Calculations on Sc2YInN4 [Pmm2] with PET-OMat-S+D3(BJ) (machine-learned potential) yield a compression modulus of 183 GPa. Calculations on NiCu₂ [Fm-3m] with DFT (PBE) yield a compression modulus of 117 GPa. Calculations on LiAgH₂ [Pmn2₁] with DFT (PBEsol) yield a compression modulus of 50 GPa. With MACE-MPA-0 (machine-learned potential), we obtain for Cd₂BiTaO₆ [R-3] a compression modulus of 137 GPa. With SevenNet-l3i5 (machine-learned potential), we obtain for RbLaRu₂O₆ [P4/mmm] a compression modulus of 168 GPa. Calculations on TiNbGe₂Si₂ [C2] with PET-OMAD-S (machine-learned potential) yield a compression modulus of 141 GPa. Calculations on ZrSi₇C₅Ge₃ [Pm] with PET-OMat-S (machine-learned potential) yield a compression modulus of 125 GPa. Calculations on HfTa₃C₂P₂ [P3m1] with MACE-MPA-0 (machine-learned potential) yield a compression modulus of 228 GPa. With DFT (PBEsol), we obtain for Ga4Al2P3N3 [Pm] a compression modulus of 114 GPa. With r2SCAN+rVV10, we obtain for YGaInN₃ [P3m1] a compression modulus of 191 GPa. With DFT (PBEsol), we obtain for YPd₃Ge [P4mm] a compression modulus of 128 GPa. Calculations on Mg2Co3Ni3C2 [P-4m2] with PET-OMat-S (machine-learned potential) yield a compression modulus of 182 GPa. Calculations on Cd3BeS2Se2 [P3m1] with MACE-MPA-0 (machine-learned potential) yield a compression modulus of 54 GPa. Calculations on Ge₇C [C2/m] with GFN1-xTB (tight binding) yield a compression modulus of 79 GPa. Calculations on SnZnO₂ [C2/m] with MACE-MPA-0 (machine-learned potential) yield a compression modulus of 68 GPa. With MACE-MPA-0 (machine-learned potential), we obtain for Ni₃CuAl₂ [P-6m2] a compression modulus of 158 GPa. Calculations on zincblende SnGe with PET-OMAD-S (machine-learned potential) yield a compression modulus of 49 GPa. Calculations on simple cubic Bi [Pm-3m] (under an applied pressure of 0.5 GPa) with RPBE yield a compression modulus of 45 GPa. Experimentally, Bi (R-3m) at ambient pressure has a bulk modulus of 30 GPa. With MACE-MPA-0 (machine-learned potential), we obtain for InAlBi₂ [R-3m] a compression modulus of 42 GPa. With DFT (PBE), we obtain for B2 NiSi a compression modulus of 172 GPa. Measurements on NiSi (Pnma) find a bulk modulus of 165 GPa (powder, 300 K, synchrotron X-ray diffraction in a diamond anvil cell). With PBEsol+U, we obtain for MgZnO₂ [P3m1] a compression modulus of 135 GPa. Calculations on wurtzite InN [P63mc] with PET-OMat-S+D3(BJ) (machine-learned potential) yield a compression modulus of 128 GPa. Experiment gives it a bulk modulus of 139 GPa (wurtzite, from measured elastic constants). Calculations on Ge [Cmcm] with DFT (PBE) yield a compression modulus of 52 GPa. Experimentally, Ge (diamond, Fd-3m) has a bulk modulus of 74.9 GPa (0 K). Calculations on Ni [Fm-3m] with revPBE yield a compression modulus of 182 GPa. Experiment gives Ni (Fm-3m) a bulk modulus of 186 GPa (fcc). Calculations on AuInS₂ [P3m1] with MACE-MPA-0 (machine-learned potential) yield a compression modulus of 32 GPa. Calculations on wurtzite AlSb (using the GaSb cell parameters) with DFT (PBEsol) yield a compression modulus of 61 GPa. In experiments on unstrained AlSb (F-43m), the bulk modulus is 59.2 GPa. Calculations on Ti6GaPb [P-6m2] with PET-OMat-S (machine-learned potential) yield a compression modulus of 112 GPa. Calculations on Ti₂S₃Se [P3m1] with PBE+D3(BJ) yield a compression modulus of 45 GPa. Calculations on ZrAg [R-3m] with MEAM (force field) yield a compression modulus of 95 GPa. Calculations on PbSnS₂ [R-3m] with DFT (PBEsol) yield a compression modulus of 60 GPa. With PET-MAD-S 1.6 (machine-learned potential), we obtain for PbSrF₄ [R-3m] a compression modulus of 74 GPa. Calculations on Hg₂Zn₂S₃Se [P3m1] with r2SCAN meta-GGA yield a compression modulus of 62 GPa.